BaZnOS (Cmcm, orthorhombic), -3% [100] uniaxial strain; MACE-MPA-0 (machine-learned potential); volume 20 Å³/atom; vs experiment: unstrained BaZnOS (Cmcm): volume 19.47 Å³/atom (240 K, diffraction)